Computed values

r2SCAN meta-GGA predicts that Sc3TiPt12 (space group P4/mmm) has an unscreened intraband plasma energy of 4.00 eV, a minimum unscreened plasma energy over polarizations of 3.76 eV, an energy of the lowest plasmon mode of 11.61 eV, a solar absorptance αs (opaque) of 42 %, a T_lum (film thickness 10 nm) of 11 % and a spectral width of the hyperbolic regime of 0.00 eV.
r2SCAN+rVV10 gives Rb2GeS3 (space group C2/m) an electric field gradient Vzz at Ge of -9.33 ×10²¹ V/m², a Ge quadrupolar asymmetry parameter ηQ of 0.78, a modulus of the germanium nuclear quadrupole coupling e²Qq/h of 44.2 MHz and a highest NQR transition frequency for Ge of 6.99 MHz.
r2SCAN meta-GGA gives Ag2Se (space group Pnma) an atomic volume of 20.4 Å^3/atom. Experiment gives Ag2Se (P212121) a volume of 19.86 Å³/atom (290 K, diffraction).
r2SCAN+rVV10 predicts that Hg2NpO4 (space group P-1) has an electron effective mass m* of 4.70 m0.